C20H12Cl4N2O2 (P-1): theory against experiment

Volume
- calculated, r2SCAN+rVV10: 11.36 Å³/atom
- expt.: 12.06 Å³/atom (174 K, diffraction)